Simulation summary

crystal, space group, case, method, remark, result, lab value
HfSn2S2Se4, -, free-standing 2D crystal, HISS, -, calculated widest band gap in the vicinity of the Fermi level 1.496 eV; calculated energy gap between occupied and unoccupied states 1.496 eV, -
niobium trisulfide-I, No. 2, "substitutional Pb impurity at the Nb site (site 1 of 2), 1 in 8", HSE06+D3(BJ), -, calculated widest band gap in the vicinity of the Fermi level 0.551 eV; calculated energy gap between occupied and unoccupied states 0.000 eV, undoped NbS3 (P-1): band gap 1.0 eV (photoconduction edge)
RbNaS, No. 129, -, DD-PBE0, -, calculated widest band gap in the vicinity of the Fermi level 4.232 eV; calculated energy gap between occupied and unoccupied states 4.232 eV, -
indium arsenate (InAsO4), No. 63, "neutral vacant O site (3-fold site), 36-atom cell", r²SCAN+D3(BJ), -, calculated widest band gap in the vicinity of the Fermi level 2.151 eV; calculated energy gap between occupied and unoccupied states 2.151 eV, -
LiAgPb2Cl6, No. 146, "substitutional Br impurity at the Cl site (site 2 of 2), 1 in 18", r²SCAN+rVV10, -, calculated widest band gap in the vicinity of the Fermi level 3.662 eV; calculated energy gap between occupied and unoccupied states 3.662 eV, -
MgAg2SnSe4, No. 121, "substitutional In impurity at the Sn site, 1 in 4", HSE06, -, calculated widest band gap in the vicinity of the Fermi level 0.999 eV; calculated energy gap between occupied and unoccupied states 0.000 eV, -
titanium orthosilicate (TiSiO4), No. 113, -, HSE06, -, calculated widest band gap in the vicinity of the Fermi level 3.399 eV; calculated energy gap between occupied and unoccupied states 3.399 eV, -
cadmium pyrophosphate (Cd2P2O7), No. 2, -, r²SCAN+D4, -, calculated widest band gap in the vicinity of the Fermi level 3.528 eV; calculated energy gap between occupied and unoccupied states 3.528 eV, -
Pb2OClI, No. 12, -, HSE06, -, calculated widest band gap in the vicinity of the Fermi level 2.767 eV; calculated energy gap between occupied and unoccupied states 2.767 eV, -
In2Al5P2As5, No. 8, "neutral vacant As site (site 4 of 5), 42-atom cell", DD-RSH-CAM, doubtful, calculated widest band gap in the vicinity of the Fermi level 0.533 eV; calculated energy gap between occupied and unoccupied states 0.533 eV; net spin magnetization integrated over the cell 1 μB, -
Ag2CdO4, No. 15, "substitutional Hg impurity at the Cd site, 1 in 4", evGW@r²SCAN, -, calculated widest band gap in the vicinity of the Fermi level 2.177 eV; calculated energy gap between occupied and unoccupied states 2.177 eV, -
ordered Cd0.625Zn0.375Se, No. 8, "neutral Cd on the Zn site (site 1 of 3), 32-atom cell", HISS, -, calculated widest band gap in the vicinity of the Fermi level 2.095 eV; calculated energy gap between occupied and unoccupied states 2.095 eV, -
K2ScTlI6, No. 146, "substitutional Ba impurity at the K site (site 1 of 2), 1 in 8", PBEsol, -, calculated widest band gap in the vicinity of the Fermi level 2.225 eV; calculated energy gap between occupied and unoccupied states 0.000 eV, -
NaTl3Cu4Te2O12, No. 12, "substitutional Sb impurity at the Cu site, 1 in 8", PBE0, not the ground state, calculated widest band gap in the vicinity of the Fermi level 0.897 eV; calculated energy gap between occupied and unoccupied states 0.653 eV; net spin magnetization integrated over the cell 6 μB; maximum local spin moment 0.729 μB, -
Ca5As4P4, No. 12, "substitutional Bi impurity at the As site, 1 in 8", GW (G₀W₀@PBEsol), -, calculated widest band gap in the vicinity of the Fermi level 1.376 eV; calculated energy gap between occupied and unoccupied states 1.376 eV, -
BaAl4O7, No. 31, "substitutional Ga impurity at the Al site (site 2 of 2), 6.25% Ga", evGW0@r²SCAN, -, calculated widest band gap in the vicinity of the Fermi level 7.032 eV; calculated energy gap between occupied and unoccupied states 7.032 eV, -